Within PET-OMAD-S (machine-learned potential), hexagonal SiC (space group P6̄m2) is found to have a V/N of 11 Å3/atom. Measurements on SiC (R3m) find a volume of 10.33 Å³/atom (diffraction).
Within optB88-vdW, monoclinic Mo₂TiTa (space group P2/m) is found to have a V/N of 16 Å3/atom.
trigonal Al₃PAs₂ (space group P3m1) was studied in GFN1-xTB (tight binding), where its V/N equals 22 Å3/atom.
Within PBEsol, tetragonal Pb₂TeSe (space group P4/mmm) is found to have a V/N of 31 Å3/atom.
wurtzite BeO (space group P63mc) (at 5 GPa) was studied in PET-OMat-S (machine-learned potential), where its V/N equals 7 Å3/atom. Measurements on BeO (P63mc) at ambient pressure find a volume of 6.90 Å³/atom (diffraction).
Within PET-MAD-S 1.6 (machine-learned potential), B3 BeTe (+0.8% biaxial strain in the (001) plane) is found to have a V/N of 23 Å3/atom.
Within LDA, Zn2SSe (space group P-4m2) is found to have a V/N of 20 Å3/atom.
Within r2SCAN, half-Heusler CoZrSb is found to have a V/N of 19 Å3/atom.
trigonal GaBPSb (space group P3m1) (+4.5% biaxial strain in the (0001) plane) was studied in r2SCAN, where its V/N equals 21 Å3/atom.
Within PBE, tetragonal InAgTe₂ (space group I4̄2d) is found to have a V/N of 36 Å3/atom. In the lab, it shows a volume of 33.02 Å³/atom (diffraction).
trigonal HfSiC₂ (space group P3m1) was studied in SevenNet-0 (machine-learned potential), where its V/N equals 13 Å3/atom.
Within PBEsol, rock-salt BaSe (space group Fm-3m) is found to have a V/N of 35 Å3/atom. Measurements on it find a volume of 35.94 Å³/atom (diffraction).